BaMn$_{2}$P$_{2}$ [I4/mmm]; vdW-DF-cx; formation energy -0.8 eV per atom
cubic cesium lead chloride [Pm-3m]; r2SCAN+D3; bulk modulus 26 GPa; vs measured: bulk modulus = 20.5 GPa (cubic perovskite, single crystal, 323 K, adiabatic, Hill average from single-crystal elastic constants, ultrasonic pulse)
B2 IrAl [Pm-3m]; B3LYP; lattice constant a 3.017 Å; vs measured: a = 2.985 Å (B2)
karelianite (vanadium sesquioxide); revTPSS; volume 10 Å³ per atom; vs measured: volume = 9.91 Å³/atom (diffraction)
wurtzite zinc sulfide; r2SCAN+rVV10; cohesive energy 3.35 eV per atom; vs measured: ZnS (phase not stated): cohesive energy = 3.16 eV per atom
cubic germanium telluride [Fm-3m]; HSE (remark: of the electrons alone, at long wavelengths); refractive index 8.08; birefringence 0.000; vs measured: GeTe (R3m): refractive index = 6
scheelite hafnium germanate; HSEsol; calculated least direct gap 6.43 eV
gallium phosphide; optB86b-vdW; longitudinal speed of sound 6.03 km/s; transverse speed of sound 3.55 km/s; Debye temperature 425 K; vs measured: longitudinal speed of sound = 6.33 km/s, transverse speed of sound = 3.75 km/s, Debye temperature = 446 K (sphalerite)